Computed values

According to DFT (PBEsol), Mo replacing vanadium in hafnium vanadium titanium silicide (Hf<sub>2</sub>VTiSi<sub>4</sub>) (space group Pm, monoclinic) (sublattice concentration 1/4) has a lattice constant a of 5.053 Å, a lattice constant b of 3.690 Å, a lattice constant c of 6.579 Å, a mean distance from the doped site to its 7 nearest neighbours of 2.647 Å and a change in volume per atom of 0.244 %.
According to r2SCAN meta-GGA, a Ge(111) slab (16.3 Å thick hydrogen-passivated film) has an ionization energy of 4.5 eV.
At the DFT (PBE) level, a SiO<sub>2</sub>(010) slab (space group Pna2<sub>1</sub>, orthorhombic) (10.6-Å-thick slab) shows an electron affinity of 3.6 eV. In the lab, SiO2 (amorphous) shows an electron affinity of 0.9 eV (298 K).
At the DFT (PBE) level, a film, in (100) orientation, of molybdenum silicide (MoSi<sub>2</sub>) (thickness ~8 Å, Nb replacing the outermost Mo atoms) (remark: doubtful) shows a work function of 4.6 eV.
At the MACE-MPA-0 (machine-learned potential) level, Hf3ZrTe5Se3 (space group Cm) (remark: doubtful: it includes the strain energy of another functional's geometry) shows an energy of formation of -1.0 eV/atom.
According to r2SCAN meta-GGA, NaLiTa2O6 (space group R32) has a calculated band gap of 3.5 eV.
At the r2SCAN meta-GGA level, orthorhombic TiNiSi (remark: doubtful: it includes the strain energy of another functional's geometry) shows an energy of formation of -0.9 eV/atom.
At the HSE06@PBE level, the (110) surface plane of gallium aluminum nitride (GaAlN<sub>2</sub>) (space group P4/mmm, tetragonal) (4.1-Å-thick slab) shows a calculated band gap of 2.1 eV.
At the r2SCAN meta-GGA level, an In<sub>2</sub>Ga<sub>2</sub>PAs<sub>3</sub>(11-20) slab (space group R3m, rhombohedral) (8.2-Å-thick slab) shows a calculated smallest direct gap of 1.596 eV.
According to HSE06@PBE, a sheet of WMoS2Se2 (space group Pm) (1 layer) has a calculated smallest direct gap of 2.205 eV. When WMoS2Se2 (alloy, P63/mmc) is measured, the optical gap is 1.74 eV (nanostructure, UV-Vis absorbance).
At the PBE+D3(BJ) level, the (11-20) surface plane of indium gallium aluminum arsenide (InGaAlAs<sub>3</sub>) (space group P3m1, trigonal) (4.1-Å-thick slab) (remark: doubtful: it includes the strain energy of another functional's geometry) shows a surface energy of 0.6 J/m2.
According to DFT (PBEsol), an intermetallic FeCo<sub>2</sub>Ni<sub>3</sub>(100) slab (space group C2/m, monoclinic) (8.0-Å-thick slab) has a work function of 5.1 eV.
At the DFT (PBE) level, the (001) surface plane of niobium aluminum telluride (Nb<sub>4</sub>AlTe<sub>8</sub>) (space group F-43m, cubic) (5.6-Å-thick slab) shows a work function of 4.8 eV.
At the DFT-LDA level, an intermetallic PtCuAl<sub>4</sub>(100) slab (space group I422, tetragonal) (9.1-Å-thick slab) shows a work function of 4.3 eV.
According to DFT-LDA, the (11-20) surface plane of aluminum indium nitride (AlInN<sub>2</sub>) (space group R-3m, rhombohedral) (6.1-Å-thick slab) has a work function of 4.9 eV.
According to DFT (PBE), HfSiC<sub>2</sub> (space group R3m, rhombohedral) (remark: without LO-TO splitting) has a top optical phonon of 766 cm-1.
At the MACE-MPA-0 (machine-learned potential) level, a neutral Li interstitial defect in magnesium cadmium tin oxide (MgCdSn<sub>2</sub>O<sub>6</sub>) (space group R3, rhombohedral) (relative to the pure elements, supercell of 40 atoms) shows a defect formation energy of -1.2 eV.
According to DFT (PBEsol), Al substituting for Ge (next to 3 Pd and 6 Ti) in TiPdGe (space group P31m) (1 in 9) (remark: doubtful: it includes the strain energy of another functional's geometry) has a substitution energy of 0.7 eV.
According to PBE+D3(BJ), a sheet of As2Te3 (space group C2/m) (3 layers) has an electron affinity of 4.2 eV.
According to DFT (PBE), a Ga<sub>5</sub>P<sub>4</sub>As(100) slab (space group Imm2, orthorhombic) (7.9-Å-thick slab) has an ionization energy of 5.3 eV.
According to PBE0@PBE, the (001) surface plane of strontium magnesium oxide (SrMgO<sub>2</sub>) (space group Pnma, orthorhombic) (16.3-Å-thick slab) has an electron affinity of 2.0 eV.
At the DFT (PBE) level, a neutral Al-site vacancy (site 3 of 4) in indium aluminum phosphide (InAlP<sub>2</sub>) (space group R3m, rhombohedral) (48-site supercell) shows a mean outward shift of the defect site's first shell of neighbours of 0.014 Å and a largest shift of a host atom of 0.388 Å.
At the DFT (PBEsol) level, Mn3Sn (space group P63/mmc) shows an energy of formation of 0.1 eV/atom.
According to DFT (PBEsol), tantalum molybdenum nitride (TaMoN<sub>2</sub>) (space group P-3m1, trigonal) has a lattice constant a of 2.869 Å and a lattice constant c of 5.734 Å.